Simulation summary

Compound; Space group; Case; Functional; Remark; Result; experiment
Ga2AlSbN2As2; P3m1; -; MACE-MPA-0 (machine-learned potential); -; lowest optical-branch frequency at the BZ center (negative for an imaginary mode) 30.98 cm^-1; -
MnVN2Br2; P-6m2, No. 187; -0.75% biaxial strain in the (0001) plane; rev-vdW-DF2; -; total magnetic moment per atom 0.89 μB per atom; -
WRuIrCo; Pmmm, No. 47; +1.5% uniaxial strain along [100], other dimensions held; optB88-vdW; -; "average DOS within approximately ±0.2 eV of the Fermi level 0.556 states/eV per atom; mean Fermi velocity ⟨v_F⟩ 4.555 10⁵ m/s; elastic strain energy 4.698 meV per atom; uniaxial stress (tension positive) 7.040 GPa"; -
Y2GeSiO7; Cm; -1% uniaxial strain along [001]; DFT-PBE; -; cell volume per atom 13.8 Å³/atom; -
high quartz (silicon dioxide); -; +1% uniaxial strain along [1-100]; HSE06@PBE; -; theoretical VBM–CBM gap 7.51 eV; unstrained SiO2 (phase not stated): band gap 9.0 eV (indirect)
In2AlP2As; I-4m2, No. 119; -; GFN1-xTB (tight binding); -; "Voigt–Reuss–Hill shear modulus 22.73 GPa; Hill-averaged Young's modulus 61.13 GPa; elastic stiffness c11 104.0 GPa; elastic stiffness c12 40.74 GPa; elastic stiffness c13 55.04 GPa; elastic stiffness c33 81.42 GPa"; -
hexagonal zinc telluride; P6_3mc, No. 186; -; PET-OMAD-S (machine-learned potential); -; cell volume per atom 28.0 Å³/atom; volume 27.59 Å³/atom (diffraction)
BaAl2ZrO6; P4/mmm, No. 123; -; HSE06@PBE; -; theoretical VBM–CBM gap 3.60 eV; -
FeCoB2; Pmn21; +0.75% biaxial strain in the (010) plane; DFT-PBEsol; -; "average DOS within approximately ±0.2 eV of the Fermi level 0.646 states/eV per atom; near-E_F spin polarization -72.08 %; highest spin moment of any atom 1.096 μB; elastic strain energy 1.167 meV per atom; ⟨σ_∥⟩ (tension positive) 3.270 GPa"; -
BaPbN2C2S2Cl2; Pm, No. 6; -; DFT-PBEsol; doubtful; hole conductivity effective mass (directional harmonic mean) 0.949 m_0; -
ordered Sn0.75Si0.25; P3m1, No. 156; -2% biaxial strain in the (0001) plane; PBE+D3; -; "elastic strain energy 8.513 meV per atom; ⟨σ_∥⟩ (tension positive) -2.084 GPa"; -
copper gallium oxide (CuGaO2); Pna2_1, No. 33; -; PBE+D3(BJ); -; enthalpy of formation -1.18 eV per atom; -
BaSr2Ti3O9; P-3m1, No. 164; +2.25% biaxial strain in the (0001) plane; DFT-PBEsol; doubtful: the result may have an error that comes from the set-up or the analysis; hole conductivity effective mass (directional harmonic mean) 1.200 m_0; -
ZnSnPBi; I2_12_12_1, No. 24; -; MACE-MPA-0+D3(BJ) (machine-learned potential); doubtful: it relaxed to a cell whose proportions differ from the given one's by over 8%; cell volume per atom 27.5 Å³/atom; -
AlB2N3; Cmc2_1, No. 36; at 4 GPa; DFT (r2SCAN); -; cell volume per atom 7.1 Å³/atom; -
KScAg4O4; I-4m2; at 20 GPa; mBJ; -; effective mass of electrons 0.55 m_0; -
Ni2PtCuAl2; P-4m2, No. 115; -; DFT-PBEsol; -; cell volume per atom 15.0 Å³/atom; -
CoPd3Ge2; Amm2, No. 38; -; DFT-PBE; -; "average DOS within approximately ±0.2 eV of the Fermi level 0.966 states/eV per atom; near-E_F spin polarization -53.68 %; highest spin moment of any atom 1.678 μB"; -
ordered Ge0.5Si0.5O2; P-42_1m, No. 113; +2.4% biaxial strain in the (001) plane; HSE06@PBE; -; theoretical VBM–CBM gap 4.69 eV; -
wurtzite CdS; P63mc; -; DFT (r2SCAN); without LO-TO splitting; highest Γ-point phonon frequency 295 cm^-1; CdS (F-43m): highest zone-centre phonon 246 cm⁻¹ (film, 4.1 nm, 100 K, in situ resonant Raman)
ReSnS2Te2; Imm2, No. 44; -0.5% biaxial strain in the (100) plane; DFT (r2SCAN); -; cell volume per atom 27.8 Å³/atom; -
Ta3WVC5; Imm2, No. 44; -; DFT-PBEsol; -; average DOS within approximately ±0.2 eV of the Fermi level 0.445 states/eV per atom; -
ordered Si0.5Ge0.5; R3m, No. 160; -; PET-MAD-S 1.6 (machine-learned potential); -; cell volume per atom 21.4 Å³/atom; -
Ag3CuNi2Sn2; P-4m2, No. 115; -; DFT-PBE; -; theoretical VBM–CBM gap 0.00 eV; -